## Mg₃Sb₂Se₆ [C2/m]
DFT-r2SCAN results
volume: 24.8 Å³/atom

## silver gold tin phosphide Ag₂AuSn₅P₆ [P-3m1]
DFT-r2SCAN results
volume: 21.8 Å³/atom

## CdZn(CN₂)₂ [P-4m2]
r2SCAN+rVV10 results
volume: 14.4 Å³/atom

## hafnium titanium oxide Hf₃Ti₇O₂₀ [P2/c]
DFT-HSE06 results
volume: 10.6 Å³/atom

## thulium tantalum boride TmTa₅B₁₂ [P6/mmm]
DFT-r2SCAN results
volume: 9.4 Å³/atom

## SrBe15O16 [P3]
DFT-r2SCAN results
volume: 7.9 Å³/atom

## Mn2FeB4 [Immm]
DFT-r2SCAN results
volume: 8.2 Å³/atom

## Ag2ZnSiTe4 [Pc]
DFT-r2SCAN results
volume: 29.9 Å³/atom

## Li₃Cu₃SeS₂ [Cmcm]
r2SCAN+rVV10 results
volume: 15.2 Å³/atom

## Li2In2TeS3 [C2]
r2SCAN+rVV10 results
volume: 24.7 Å³/atom

## TiSnSi₂Se₆ [P-31c]
r2SCAN+rVV10 results
volume: 24.8 Å³/atom

## lutetium magnesium fluoride LuMgF₅ [P2₁/c]
PBE0 results
volume: 13.2 Å³/atom

## intermetallic HfMnFe₄ [F-43m]
DFT-r2SCAN results
volume: 13.4 Å³/atom

## yttrium bismuth magnesium selenide Y₄BiMgSe₄ [I4/m]
r2SCAN+rVV10 results
volume: 24.7 Å³/atom

## scandium technetium carbide Sc₂Tc₂C₃ [C2/m]
DFT-r2SCAN results
volume: 12.6 Å³/atom

## CdInGaSnP₄ [I-4]
DFT-HSE06 results
volume: 24.1 Å³/atom

## cesium lanthanum zinc telluride CsLaZnTe₃ [Cmcm]
DFT-r2SCAN results
volume: 39.8 Å³/atom
measured: volume = 37.97 Å³/atom (153 K, diffraction)

## Ti₈C₃N₅ [R-3m]
DFT-r2SCAN results
volume: 9.7 Å³/atom

## BaPbSi₂O₆ [Cmcm]
DFT-r2SCAN results
volume: 15.7 Å³/atom
measured: volume = 15.51 Å³/atom (296 K, diffraction)

## BaMg(O₂)₂ [P4/mmm]
rev-vdW-DF2 results
volume: 14.2 Å³/atom

## manganese vanadium chloride MnV₃Cl₈ [P-3m1]
r2SCAN+U+rVV10 results
volume: 21.8 Å³/atom

## CsK8Br [P3m1]
optB86b-vdW results
volume: 66.4 Å³/atom

## KSrCu2Sb2 [P-3m1]
r2SCAN+rVV10 results
volume: 27.4 Å³/atom

## RaThInP3 [Cmcm]
DFT-r2SCAN results
volume: 29.2 Å³/atom

## barium magnesium tantalum oxide Ba₂MgTaO₆ [Fm-3m]
r2SCAN+rVV10 results
volume: 13.6 Å³/atom

## wurtzite aluminum antimonide
r2SCAN+rVV10 results
volume: 29.2 Å³/atom
measured: AlSb (F-43m): volume = 28.86 Å³/atom (diffraction)

## Ge₃Si [P-4m2]
DFT-HSE06 results
volume: 22.1 Å³/atom

## Bi₂MgTiO₆ (bismuth magnesium titanate) [R3]
HSEsol results
volume: 12.2 Å³/atom

## Si₂TeS [Cc]
r2SCAN+rVV10 results
volume: 26.2 Å³/atom

## GaCrSe2 [R-3m]
DFT-r2SCAN results
volume: 20.6 Å³/atom

## Ba₉Cd₄Sb₈Te [Pbam]
r2SCANh results
volume: 38.1 Å³/atom

## scandium magnesium nitride Sc₃Mg₇N₂ [P-3m1]
DFT-r2SCAN results
volume: 19.1 Å³/atom